Calculated properties

| Compound | Space group | System | observed | Theory | Remark | Result |
|---|---|---|---|---|---|---|
| hcp elemental ruthenium(10-10) | P63/mmc, #194 | 7.0 Å film | - | optB88-vdW | - | near-Fermi-level density of states (DOS, window half-width ≈ 0.2 eV) 1.491 states/eV per atom |
| SrTiO3 | R3m | - | SrTiO3 (Pm-3m): volume 11.85 Å³/atom (diffraction) | rigid-ion Morse (force field) | doubtful | average volume per atom 12.1 Å³/atom |